{"formula": "Bi2Te3", "sg": "P-3m1, trigonal", "xc": "r2SCAN+D4", "bulk modulus [GPa]": 26, "measured": "Bi2Te3 (R-3m): bulk modulus = 28.1 GPa (powder, equation-of-state fit below 3.2 GPa)"}
{"formula": "UPt7Ag2", "sg": "C2/m", "xc": "r²SCAN", "density [g/cm³]": 18.21, "energy above competing phases [meV/atom]": 25, "cohesive energy [eV/atom]": 5.49, "states at Fermi level [per eV per atom]": 0.53}
{"formula": "Mg3ScHf8Ti4N16", "sg": "I4/mmm, tetragonal", "xc": "r²SCAN", "volume [Å³/atom]": 10.9}
{"formula": "ZnTa4S8", "sg": "P6_3/mmc, hexagonal", "case": "(0001) surface", "xc": "the study of adsorption in HSE06 (starting from r2SCAN's structures)", "adsorption energy of H by HSE06 [eV]": -0.66}
{"formula": "CaNb4O11", "sg": "P6_322, hexagonal", "xc": "a learned potential, on slabs that it relaxed and DFT didn't", "mean surface energy of the equilibrium shape, from slabs that a learned potential relaxed and DFT didn't [J/m²]": 1.03, "share of the equilibrium shape on its main form of face, from slabs that a learned potential relaxed and DFT didn't [%]": 46, "flatness of the equilibrium shape, from slabs that a learned potential relaxed and DFT didn't": 1, "elongation of the equilibrium shape, from slabs that a learned potential relaxed and DFT didn't": 1.5, "sphericity of the equilibrium shape, from slabs that a learned potential relaxed and DFT didn't": 0.93}
{"formula": "NiPbBi2", "sg": "Pnma", "case": "(101) surface, no spin", "xc": "PBEsol", "work function [eV]": 3.79}
{"formula": "ordered Sc0.8In0.2N", "sg": "I4/m, tetragonal", "case": "neutral N vacancy (V(N))", "xc": "r²SCAN", "change of the net moment by a vacancy [μB]": 0.00}
{"formula": "LiMgSbO4", "sg": "I-4", "xc": "r²SCAN", "volume [Å³/atom]": 11.2}
{"formula": "BaSc15Te16", "sg": "P-3m1, trigonal", "xc": "r2SCAN+rVV10", "volume [Å³/atom]": 26.4}
{"formula": "Zn12As7Te2", "sg": "Cm", "case": "(100) surface", "xc": "r²SCAN", "surface energy [J/m2]": 0.43}
{"formula": "Hf3SnO8", "sg": "Pmmm, orthorhombic", "xc": "r²SCAN", "volume [Å³/atom]": 12.5}
{"formula": "TlAlTiGeO6", "sg": "C2", "xc": "r²SCAN", "electron self-trapping energy [eV]": 1.05, "depth of the self-trapped electron's level [eV]": 2.36, "self-trapping energy of an electron on a metal or metalloid [eV]": 1.05}
{"formula": "Ca2Mg3ZnAs2P2", "sg": "Pm, monoclinic", "xc": "r²SCAN", "net magnetic moment [μB/atom]": 0.00}
{"formula": "CaCu4Sn", "sg": "F-43m, cubic", "xc": "PBEsol", "shear modulus [GPa]": 53, "Young's modulus [GPa]": 136}
{"formula": "MoPt2-type VPt2", "sg": "Immm", "xc": "r²SCAN", "shear modulus [GPa]": 119, "Young's modulus [GPa]": 306}
{"formula": "SrCrO3", "sg": "P4/mmm, tetragonal", "case": "(103) surface", "xc": "r²SCAN", "work function [eV]": 4.46}
{"formula": "ErCoSi", "sg": "Pnma", "xc": "r²SCAN", "density [g/cm³]": 8.69, "states at Fermi level [per eV per atom]": 0.65}
{"formula": "Tl2HgCdInTa3O14", "sg": "C2/c, monoclinic", "xc": "r2SCAN+rVV10", "shear modulus [GPa]": 69, "Young's modulus [GPa]": 182}
{"formula": "CsLiScIn3", "sg": "P4/nmm", "xc": "r2SCAN+rVV10", "formation energy [eV/atom]": -0.26}
{"formula": "Ta3Au2C2", "sg": "P-3m1, trigonal", "case": "(0001) surface", "xc": "r²SCAN", "adsorption energy of whole H2O in r2SCAN [eV]": -0.30}
{"formula": "Co2Ni8OsPt9", "sg": "I4/m, tetragonal", "xc": "r²SCAN", "volume [Å³/atom]": 13.1}
{"formula": "KIn4", "sg": "I4/mmm, tetragonal", "case": "H interstitial (H(i))", "xc": "r²SCAN", "change of the cell's net moment with one H atom added [μB]": 0.00}
{"formula": "Ca3SbBO3", "sg": "P63/mmc", "xc": "r²SCAN", "formation energy [eV/atom]": -2.60}
{"formula": "ZrSe2", "sg": "P-3m1, trigonal", "xc": "HSE06", "volume [Å³/atom]": 28.2}